GFN1-xTB (tight binding) run on MoS₂Se₂W in No. 164, uniaxial [11̄00] strain of +1% (remark: doubtful: it relaxed to a cell whose proportions differ from the given one's by over 8%) finished: mean atomic volume = 18 Å^3/atom
PET-OMat-S (machine-learned potential) run on ScN in Fm-3m, at 9 GPa finished: mean atomic volume = 11 Å^3/atom [measured: ScN (Fm-3m) at ambient pressure: volume 10.94 Å³/atom (diffraction)]
PET-OMat-S (machine-learned potential) run on A15 Zr3Au in Pm-3n, +1% biaxial strain in the (110) plane finished: mean atomic volume = 21 Å^3/atom [measured: unstrained Zr3Au (Pm-3n): volume 20.64 Å³/atom (diffraction)]
MACE-MPA-0 (machine-learned potential) run on HfKLaO₆Zr in No. 216 finished: mean atomic volume = 14 Å^3/atom
PBE+U run on Ca3RuMnO7 in I4mm finished: mean atomic volume = 12 Å^3/atom
GFN1-xTB (tight binding) run on rutile titanium(IV) oxide, uniaxial [001] strain of +1% finished: mean atomic volume = 9 Å^3/atom [measured: unstrained TiO2 (P42/mnm): volume 10.41 Å³/atom (diffraction)]
SevenNet-0 (machine-learned potential) run on NbO₈Si₂Zr in No. 119 finished: mean atomic volume = 11 Å^3/atom
PET-OMat-S (machine-learned potential) run on FeNiPdPt in No. 47, +2.4% (010) biaxial strain finished: mean atomic volume = 14 Å^3/atom
GGA-PBE run on Au₂InSb₃ in No. 156 finished: mean atomic volume = 32 Å^3/atom
PBE+SOC run on alpha′-Ag₃In in No. 221 finished: mean atomic volume = 19 Å^3/atom [measured: volume 17.79 Å³/atom (diffraction)]
r²SCAN+rVV10+SOC run on HTaO3 in R-3c, at 4 GPa finished: mean atomic volume = 9 Å^3/atom
PET-OMat-S (machine-learned potential) run on Ba₂S₆SbSc in No. 225 finished: mean atomic volume = 25 Å^3/atom
SevenNet-l3i5 (machine-learned potential) run on LaAlO₃ (lanthanum aluminium oxide) in No. 156 finished: mean atomic volume = 14 Å^3/atom [measured: LaAlO3 (Pm-3m): volume 11.11 Å³/atom (diffraction)]
GGA-PBEsol run on cubic strontium titanium trioxide in No. 221, +2% (001) biaxial strain finished: mean atomic volume = 12 Å^3/atom [measured: unstrained SrTiO3 (Pm-3m): volume 11.85 Å³/atom (diffraction)]
PET-OMAD-S (machine-learned potential) run on Pd₄S₅Se₃ in No. 146, +1.6% (0001) biaxial strain finished: mean atomic volume = 18 Å^3/atom
SevenNet-0 (machine-learned potential) run on Hf₂O₈TiV in No. 10 finished: mean atomic volume = 12 Å^3/atom